Within r2SCAN meta-GGA, AlB2-type titanium diboride (space group No. 191) is found to have an intrinsic resistivity at 300 K of 6.9 μΩ·cm. In the lab, it shows a resistivity of 9 μΩ cm (298 K, probably sintered sample). Within GGA-PBEsol, Ir (iridium) (+6.75% shear strain between [001] and [110]) is found to have an intrinsic resistivity at 300 K of 5.1 μΩ·cm. In experiments on unstrained Ir (Fm-3m), the resistivity is 4.7 μΩ cm (polycrystal, 273 K, handbook value). CN3Zr4 (space group No. 221) was studied in GGA-PBEsol, where its intrinsic resistivity at 300 K equals 13.5 μΩ·cm. Pt (platinum) (at 3 GPa) was studied in r2SCAN meta-GGA, where its intrinsic resistivity at 300 K equals 9.7 μΩ·cm. In experiments on Pt (Fm-3m) at ambient pressure, the resistivity is 10.5 μΩ cm (bulk). NaCl-type lanthanum monoselenide was studied in r2SCAN meta-GGA (remark: doubtful), where its intrinsic resistivity at 300 K equals 23.5 μΩ·cm. In the lab, it shows a resistivity of 54.1 μΩ cm. AsNbSi (space group No. 129) (-1.2% biaxial strain in the (001) plane) was studied in GGA-PBEsol (remark: doubtful: the k-mesh, or the interpolation on it, may be too coarse), where its intrinsic resistivity at 300 K equals 33.7 μΩ·cm. In the lab, unstrained AsNbSi (P4/nmm) shows a resistivity of 410 μΩ cm (300 K). Zr2Ni (space group I4/mcm) (+2.4% uniaxial strain along [100], other dimensions held) was studied in GGA-PBEsol, where its intrinsic resistivity at 300 K equals 79.1 μΩ·cm. Within GGA-PBEsol, CN2Nb2W (space group No. 187) is found to have an intrinsic resistivity at 300 K of 36.0 μΩ·cm. Within GGA-PBEsol, Ti2AlN (space group P63/mmc) is found to have an intrinsic resistivity at 300 K of 18.1 μΩ·cm. When it is measured, the resistivity is 34.3 μΩ cm (211 MAX phase, 300 K, sample b, residual resistivity ratio 2.8). Within GGA-PBEsol, Al2Si2Sr (space group No. 164) (remark: doubtful) is found to have an intrinsic resistivity at 300 K of 54.0 μΩ·cm. Within GGA-PBEsol, Mo2Zr Laves phase (-1.2% biaxial strain in the (001) plane) is found to have an intrinsic resistivity at 300 K of 12.7 μΩ·cm. rock-salt scandium arsenide was studied in r2SCAN meta-GGA, where its intrinsic resistivity at 300 K equals 17.4 μΩ·cm. When ScAs (Fm-3m) is measured, the resistivity is 219 μΩ cm (powder, 300 K, four-lead). fluorite-type lanthanum dihydride was studied in r2SCAN meta-GGA, where its intrinsic resistivity at 300 K equals 21.7 μΩ·cm. As measured, it has a resistivity of 30 μΩ cm (295 K). Within r2SCAN meta-GGA, Pd (palladium) (+2.25% shear strain between [110] and [001]) is found to have an intrinsic resistivity at 300 K of 9.6 μΩ·cm. In the lab, unstrained Pd (Fm-3m) shows a resistivity of 10.8 μΩ cm (bulk value). B2 RuTi (space group No. 221) was studied in r2SCAN meta-GGA, where its intrinsic resistivity at 300 K equals 5.3 μΩ·cm. fluorite-type NbH2 (space group Fm-3m) (+1.2% uniaxial strain along [001]) was studied in GGA-PBEsol, where its intrinsic resistivity at 300 K equals 11.6 μΩ·cm.